Calculated properties

r²SCAN run on ordered Mg0.5Hg0.5S [Pmc2_1], neutral Mg vacancy (VMg), 32 atoms/cell finished: average nearest-neighbor outward relaxation at the defect site = -0.075 Å, largest displacement magnitude among host-lattice atoms = 0.122 Å
HISS run on BaScAsO5 [C2/c], neutral O vacancy (VO) (site 2 of 3), 32 atoms/cell finished: theoretical maximum gap around the Fermi energy = 5.513 eV, theoretical ε(lowest unoccupied) − ε(highest occupied) = 5.513 eV
PET-OMat-S (machine-learned potential) run on YOs2Si2 [I4/mmm], (100) face, 4.1 Å thick film finished: E_surf = 2.22 J m-2
HISS run on gallium telluride [R-3m] finished: theoretical lowest direct band-gap energy E_dir = 1.582 eV; vs expt.: GaTe (P63/mmc): smallest direct gap = 1.45 eV (film, optical transmission)
r2SCAN+SOC run on PtAgBi2 [P-3m1], (10-10) face, 11.5 Å thick film finished: E_vac − EF = 4.11 eV
vdW-DF3-opt1 run on Ni6BSn2 [Fm-3m], (111) face, 17.4 Å thick film (remark: doubtful: it includes the strain energy of another functional's geometry) finished: E_surf = 1.49 J m-2
GGA-PBEsol run on HgAs2 [I4_122] finished: V/N = 25.3 Å^3/atom
HSE run on Cs3H2F [Immm], (001) face, 19.6 Å thick film finished: ionization potential = 3.58 eV
vdW-DF-cx+SOC run on BaCaSrFeO6 [I-4] finished: maximum atom-resolved spin moment = 2.254 Bohr magnetons, maximum absolute m_orb over all atomic sites = 0.002 Bohr magnetons
OFR2 run on TiNb2Ru3 [P4/mmm], (101) face, 11.6 Å thick film (remark: doubtful: it includes the strain energy of another functional's geometry) finished: E_surf = 2.60 J m-2
BEEF-vdW run on CaIrGaAl [R3m] (remark: doubtful: it includes the strain energy of another functional's geometry) finished: heat of formation = -0.57 eV per atom
SCAN+rVV10 run on CrWCN [P3m1], (11-20) surface, 7.0 Å film (remark: doubtful: it includes the strain energy of another functional's geometry) finished: E_surf = 3.42 J m-2
GGA-PBEsol run on La3Cu2Al3 [P2_1/m], substitutional Zn impurity at the Cu site (ZnCu), 1 out of 8 finished: ΔE_sub = -0.21 eV
r2SCAN-L run on A15 Cr3Ir, substitutional Ga impurity at the Ir site (GaIr), 1 out of 8 finished: ΔE_sub = -0.05 eV
GGA-PBEsol run on Cu2In2SiS6 [Cc], neutral Si vacancy (VSi), relative to the pure elements, supercell of 44 atoms finished: formation energy = 3.12 eV
rVV10 run on HfTaSeS3 [Pm] finished: V/N = 21.9 Å^3/atom